DFT results

SevenNet-0 (machine-learned potential) predicts that Ga2SnGeSb2Te8 (space group Pm) (remark: doubtful: it includes the strain energy of another functional's geometry) has a formation energy per atom of -0.20 eV per atom.

PBEsol predicts that Bi2CaO8Sn (space group No. 71) has a formation energy per atom of -1.44 eV per atom.

PBEsol predicts that GaO4Ta (space group No. 1) has a formation energy per atom of -2.46 eV per atom.

LDA predicts that Al4InN5 (space group No. 44) has a formation energy per atom of -1.35 eV per atom.

PBEsol predicts that IrMn3 (space group No. 139) (remark: doubtful) has a formation energy per atom of -0.09 eV per atom.

PET-OMAD-S (machine-learned potential) predicts that BaCl3Rb (space group No. 127) has a formation energy per atom of -2.27 eV per atom.

PBEsol predicts that TiNb3C3 (space group R3m) has a formation energy per atom of -0.65 eV per atom.

HSE06 predicts that Au3OPSe3 (space group No. 8) (remark: doubtful: it includes the strain energy of another functional's geometry) has a formation energy per atom of -0.25 eV per atom.

LDA predicts that C5Si3TaTi (space group No. 8) (remark: doubtful: it includes the strain energy of another functional's geometry) has a formation energy per atom of -0.03 eV per atom.

optB88-vdW predicts that Fe2MnNi5Pt2 (space group No. 99) (remark: doubtful: it includes the strain energy of another functional's geometry) has a formation energy per atom of -0.02 eV per atom.

rev-vdW-DF2 gives In7Pd3 (space group No. 229) (remark: doubtful: it includes the strain energy of another functional's geometry) a formation energy per atom of -0.37 eV per atom. In experiments on it, the formation enthalpy is -430 kJ/mol (at 300 K, by direct drop calorimetry).

PBEsol gives a freestanding sheet of Bi4GeSe8Sn a formation energy per atom of -0.32 eV per atom.

HSE06 gives WAs2 (space group C2/m) a formation energy per atom of 0.52 eV per atom.

r2SCAN predicts that Hf3Ge4 (space group Cmcm) has a formation energy per atom of -0.52 eV per atom.

vdW-DF predicts that CoHfNiSi3 (space group No. 160) (remark: doubtful: it includes the strain energy of another functional's geometry) has a formation energy per atom of -0.32 eV per atom.

r2SCAN gives Ti4Pd4Cu4Ga2AlIn (space group I-42m) a formation energy per atom of -0.49 eV per atom.